Computed values

Formula; Symmetry; System; Method; Remark; Result; expt.
VTi3Si2Ge2; Pm; -; vdW-DF-cx; -; average DOS within approximately ±0.2 eV of the Fermi level 0.527 states/eV per atom; -
Fe-Co-Ni compound FeCo2Ni; No. 12; -; SCAN; -; "average DOS within approximately ±0.2 eV of the Fermi level 0.668 states/eV per atom; avg. Fermi velocity v_F 4.075 10⁵ m/s; DOS spin polarization near E_F -59.36 %; highest spin magnetic moment among all atomic sites 2.900 Bohr magnetons"; -
Ir-Cu-Al compound IrCu6Al; No. 166; -; LDA; -; average DOS within approximately ±0.2 eV of the Fermi level 0.497 states/eV per atom; -
copper monoselenide; No. 129; -; LDA; -; "average DOS within approximately ±0.2 eV of the Fermi level 0.670 states/eV per atom; avg. Fermi velocity v_F 4.808 10⁵ m/s"; -
NbSiCSn; No. 156; -; AM05; -; average DOS within approximately ±0.2 eV of the Fermi level 0.839 states/eV per atom; -
LiBiS3 (lithium bismuth sulfide); No. 167; -; PBEsol; doubtful: it relaxed to a cell whose proportions differ from the given one's by over 8%; average DOS within approximately ±0.2 eV of the Fermi level 0.648 states/eV per atom; -
YSc2N3 (yttrium scandium nitride); No. 139; -; PBEsol; -; average DOS within approximately ±0.2 eV of the Fermi level 0.025 states/eV per atom; -
ordered Zr0.5Ti0.5Ge; No. 123; -; LDA; -; "average DOS within approximately ±0.2 eV of the Fermi level 0.285 states/eV per atom; polycrystalline shear modulus in the Voigt-Reuss-Hill approximation 41.09 GPa; Young's modulus (Voigt–Reuss–Hill average) 111.1 GPa; total-energy difference E − E_P-6m2 48.95 meV atom⁻¹"; -
Hf2VC3 (hafnium vanadium carbide); No. 139; -; r2SCAN; -; average DOS within approximately ±0.2 eV of the Fermi level 0.344 states/eV per atom; -
hexagonal yttrium orthoferrite; No. 194; +3% (0001) biaxial strain; PBEsol; not the ground state; "average DOS within approximately ±0.2 eV of the Fermi level 0.475 states/eV per atom; DOS spin polarization near E_F 21.08 %; highest spin magnetic moment among all atomic sites 3.035 Bohr magnetons; E(ε) − E(0) 10.28 meV atom⁻¹; avg. in-plane stress (+ = tension) 4.532 GPa"; -
Si2CGe; No. 31; +0.75% (001) biaxial strain; GFN1-xTB (tight binding); doubtful: it relaxed to a cell whose proportions differ from the given one's by over 8%; "average DOS within approximately ±0.2 eV of the Fermi level 0.063 states/eV per atom; E(ε) − E(0) 1.510 meV atom⁻¹; avg. in-plane stress (+ = tension) 2.027 GPa"; -
Ti-Co-Ga compound TiCoGa5; No. 123; +2% [001] uniaxial strain, lateral dimensions fixed; rev-vdW-DF2; -; "average DOS within approximately ±0.2 eV of the Fermi level 0.417 states/eV per atom; E(ε) − E(0) 2.912 meV atom⁻¹; tension-positive uniaxial stress 3.438 GPa"; -
Al2SbCl; P-6m2; on the lattice of Tl2SbCl; PBE; -; average DOS within approximately ±0.2 eV of the Fermi level 0.261 states/eV per atom; -
HfZrN (hafnium zirconium nitride); No. 65; -; vdW-DF-cx; -; average DOS within approximately ±0.2 eV of the Fermi level 0.462 states/eV per atom; -
WVS2Se2; -; isolated sheet, uniaxial strain ε_yy = +2%, y in-plane and ⊥ shortest lattice vector; PBE; -; average DOS within approximately ±0.2 eV of the Fermi level 0.551 states/eV per atom; -
Ta-Co-Cu-Al compound TaCoCuAl; No. 25; -; LDA; -; "average DOS within approximately ±0.2 eV of the Fermi level 0.656 states/eV per atom; avg. Fermi velocity v_F 3.338 10⁵ m/s"; -
B2 MgY; No. 221; -; PBE; -; "average DOS within approximately ±0.2 eV of the Fermi level 1.257 states/eV per atom; avg. Fermi velocity v_F 2.956 10⁵ m/s; free-carrier plasma energy averaged over all directions 3.850 eV; (ρλ)_avg over directions 11.43 10⁻¹⁶ Ω m²"; -
PtNiSi2 (platinum nickel silicide); No. 31; -; PBEsol; -; average DOS within approximately ±0.2 eV of the Fermi level 0.265 states/eV per atom; -
Fe-Co-Pt compound FeCoPt; No. 107; lattice parameters set to FeCoNi values; PBE; doubtful; "average DOS within approximately ±0.2 eV of the Fermi level 1.052 states/eV per atom; DOS spin polarization near E_F -36.51 %"; -
rock-salt hafnium mononitride; -; -; r2SCAN; -; "average DOS within approximately ±0.2 eV of the Fermi level 0.294 states/eV per atom; avg. Fermi velocity v_F 11.19 10⁵ m/s; polycrystalline shear modulus in the Voigt-Reuss-Hill approximation 171.1 GPa; Young's modulus (Voigt–Reuss–Hill average) 429.4 GPa; elastic constant C11 630.1 GPa; elastic constant C12 123.3 GPa"; shear modulus = 174 GPa (rock salt), Young's modulus = 420 GPa (ceramic, 298 K, 5% porosity), C11 = 679 GPa (295 K, neutron scattering), C12 = 119 GPa (rock salt)
Ni-Au-Cu-Sn compound Ni4AuCuSn2; No. 38; -; PBE; -; average DOS within approximately ±0.2 eV of the Fermi level 0.585 states/eV per atom; -
Co-Au-Cu-In compound CoAuCuIn; No. 216; -; LDA; -; "average DOS within approximately ±0.2 eV of the Fermi level 0.677 states/eV per atom; avg. Fermi velocity v_F 4.517 10⁵ m/s; DOS spin polarization near E_F -18.42 %; highest spin magnetic moment among all atomic sites 0.409 Bohr magnetons"; -
Sr-Hg compound SrHg2; No. 191; -; LDA; -; "average DOS within approximately ±0.2 eV of the Fermi level 0.599 states/eV per atom; isotropic Poisson ratio (VRH) 0.309; polycrystalline longitudinal elastic wave velocity v_l 3.104 km s⁻¹; isotropic aggregate V_S 1.631 km s⁻¹; θ_D from the mean sound velocity 185.2 K"; -
ordered W0.5Mo0.5; No. 65; -2% (100) biaxial strain; PBE; -; "average DOS within approximately ±0.2 eV of the Fermi level 0.530 states/eV per atom; E(ε) − E(0) 23.04 meV atom⁻¹; avg. in-plane stress (+ = tension) -11.67 GPa"; -